DFT results

PET-OMat-S (machine-learned potential) predicts that PdPt₂Ni₉ (space group P4/mmm) has a bulk modulus of 200 GPa.
MACE-MPA-0 (machine-learned potential) gives PdPtGe2 (space group P4mm) a lowest optical phonon at the zone centre (negative if imaginary) of 70.17 cm⁻¹.
DFT-LDA gives NiAs-type PtBi (space group P63/mmc) a formation energy of -0.14 eV per atom.
DFT-LDA predicts that TiMoS4 (space group P-6m2) (remark: doubtful) has a density of states within about 0.2 eV of the Fermi level of 0.216 states/eV per atom.
DFT (PBEsol) gives GaAlBi₂ (space group P3m1) (-2.4% uniaxial deformation along [0001]) a mean transverse strain of 0.552 %.
PET-OMAD-S (machine-learned potential) predicts that GaAl₂Sb₂As (space group P3m1) ((101̄0) in-plane biaxial strain of +3%) (remark: without LO-TO splitting) has a highest zone-center phonon of 323 cm⁻¹.
PBE+U gives MnFe₂F₉ (space group C2/m) a magnetic moment of 1.17 μB per atom.
GLLB-SC predicts that Nb2SnO6 (space group P-3m1) (at 2 GPa) has a calculated smallest direct gap of 1.873 eV.
r2SCAN meta-GGA predicts that layered LiRhO2 (space group R-3m) has a bulk modulus of 135 GPa.
DFT (PBEsol) predicts that Fe (space group Fm-3m) (remark: doubtful) has a volume of 9.8 Å³ per atom. Experiment gives Fe (Im-3m) a volume of 11.78 Å³/atom (298 K, diffraction).
PET-OMAD-S+D3(BJ) (machine-learned potential) gives 2H-tungsten diselenide a volume of 18.8 Å³ per atom. In the lab, WSe2 (P63/mmc) shows a volume of 20.26 Å³/atom (diffraction).
rev-vdW-DF2 gives silica (space group Cc) (-2.4% uniaxial deformation along [010]) an electron effective mass of 0.52 electron masses. Experiment gives SiO2 (amorphous) an electron mass of 0.5 m_e (film, tunnelling effective mass, thermally grown thin oxide, Fowler-Nordheim tunnelling).
DFT (PBE) predicts that Ag₃Hg (space group Pm3̄m) (using the Ti₃Hg cell parameters) has a bulk modulus of 118 GPa.
DFT (PBE) predicts that L12 ScPd₃ (space group Pm3̄m) has a density of states within about 0.2 eV of the Fermi level of 0.647 states/eV per atom and a mean Fermi velocity of 3.666 10⁵ m/s.
HSEsol predicts that TiSiS4 (space group P-4m2) has a calculated smallest direct gap of 2.130 eV.
DFT (PBEsol) gives ErZnPb (space group F4̄3m) ((001) in-plane biaxial strain of +3%) (remark: not the ground state) a calculated band gap of 0.00 eV.
DFT-LDA predicts that CdSnS₂ (space group P4mm) has a formation energy of -0.33 eV per atom.
DFT (PBEsol) gives YInGa2N4 (space group Pmmm) (at 10 GPa) a longest distance from Y to its first shell of neighbours of 2.260 Å and a change in volume of -4.839 %.
DFT (PBE) gives Ta₂TiIrO₈ (space group Imm2) a density of 8.743 g/cm³, a mean distance to the nearest neighbour of 2.002 Å, a lattice constant a of 6.811 Å, a lattice constant b of 6.845 Å, a lattice constant c of 5.947 Å and a mean distance from the Ir site to its 6 nearest neighbours of 2.072 Å.
CHGNet 0.3.0 (machine-learned potential) gives BaZnO2 (space group P3m1) (at 0.5 GPa) a volume of 19.4 Å³ per atom. In experiments on BaZnO2 (P3121) at ambient pressure, the volume is 16.84 Å³/atom (diffraction).
DFT (PBEsol) predicts that MgCd₂Zn₃O₆ (space group Cm) (+3% uniaxial deformation along [001]) has a longest distance from Cd to its first shell of neighbours of 2.199 Å and a mean transverse strain of -1.219 %.
DFT (PBEsol) gives elpasolite CLYC (space group Fm3̄m) (+2% uniaxial deformation along [110]) (remark: doubtful) a hole mass (harmonic mean over directions) of 1.515 m_e.
DFT-LDA gives IrRh₂Co₉ (space group P6̄2m) ((0001) in-plane biaxial strain of +2.25%) a spin polarisation near the Fermi level of -21.60 % and a largest spin moment on one atom of 1.712 μB.
GFN1-xTB (tight binding) gives Cu₃AgCl₄ (space group P4̄3m) a Poisson's ratio (Hill average) of 0.414, a longitudinal speed of sound in a polycrystal of 4.098 km/s, a transverse speed of sound in a polycrystal of 1.569 km/s and an elastic Debye temperature of 188.3 K.